Computed values

[r²SCAN] copper(II) metaborate [Pccn, no. 56]: shear modulus = 52 GPa, Young's modulus = 139 GPa
[r²SCAN] GaNb7O12 [R3]: volume = 13 Å³/atom
[r²SCAN] K2Y4(CN2)7 [C2/m]: volume = 14 Å³/atom
[r²SCAN] MnCuS2 [Pnma, no. 62]: net moment = 0.0 μB/atom
[r²SCAN] AlIr2RhMgGe [Pnma, no. 62]: bulk modulus = 208 GPa
[r²SCAN] Th8N [Fm-3m, no. 225], no spin: energy of formation = -0.3 eV/atom
[r²SCAN+rVV10] Hf2SbSe6 [P-31m, no. 162]: theoretical band gap = 0.0 eV
[HSE06] magnesium germanium nitride [I-42d, no. 122]: theoretical band gap = 4.0 eV; vs observed: MgGeN2 (Pna21): band gap 4.28 eV (film, optical transmittance)
[r²SCAN+U, at the ground state's structure] SrBaSiO4 [Pnma, no. 62]: estimated depth of Ce³⁺'s 5d level below the conduction band = 1.65 eV
[r²SCAN] GdBS3 [Pna21]: energy of formation = -1.4 eV/atom
[r²SCAN+rVV10] CsScO2 [P4/nmm]: shear modulus = 28 GPa, Young's modulus = 71 GPa
[PBEsol] Cr4TiAs3S [C2/m, no. 12]: bulk modulus = 154 GPa
[r²SCAN] PbBaSe2 [C2/c, no. 15]: volume = 34 Å³/atom
[the study of a defect (r²SCAN, against HSE06's band edges)] Ga2Ti6O [Fm-3m, no. 225], hydrogen interstitial: defect's formation energy in mid-gap, under the growth that favours it = -0.13 eV
[r²SCAN] C15 Fe2Ti: shear modulus = 90 GPa, Young's modulus = 223 GPa
[HSE06] orthorhombic strontium tin oxide [Pnma, no. 62]: theoretical band gap = 3.5 eV; vs observed: band gap 4.27 eV (orthorhombic perovskite, indirect)